Computed values

Na5ReO6 [C2/m] (at 300 K) was studied in DFT-r2SCAN, where its phonon frequency below which 50% of the heat is carried equals 67 cm-1 and its phonon frequency below which 90% of the heat is carried equals 252 cm-1. Within r2SCAN+rVV10, neptunium trichloride (NpCl3) [P63/m, No. 176] is found to have an atomic volume of 25.2 Å³ per atom. Experiment gives it a volume of 25.36 Å³/atom (diffraction). Within r2SCAN+U, V2CrCsO7 [P2/c, No. 13] is found to have a F_vib(50 K) of 73 meV per atom, a F_vib(100 K) of 71 meV per atom, a F_vib(200 K) of 61 meV per atom, a F_vib(298 K) of 45 meV per atom, a F_vib(600 K) of -40 meV per atom and a F_vib(1000 K) of -208 meV per atom. Within HSE06+SOC, n-type carriers in stannite-type copper zinc germanium sulfide is found to have a thermopower at 600 K for a doping level of 1e+18 cm⁻³ of -421 uV/K, a thermopower at 600 K for a doping level of 1e+19 cm⁻³ of -240 uV/K, a thermopower at 600 K for a doping level of 1e+20 cm⁻³ of -131 uV/K and a thermopower at 600 K for a doping level of 1e+21 cm⁻³ of -53 uV/K.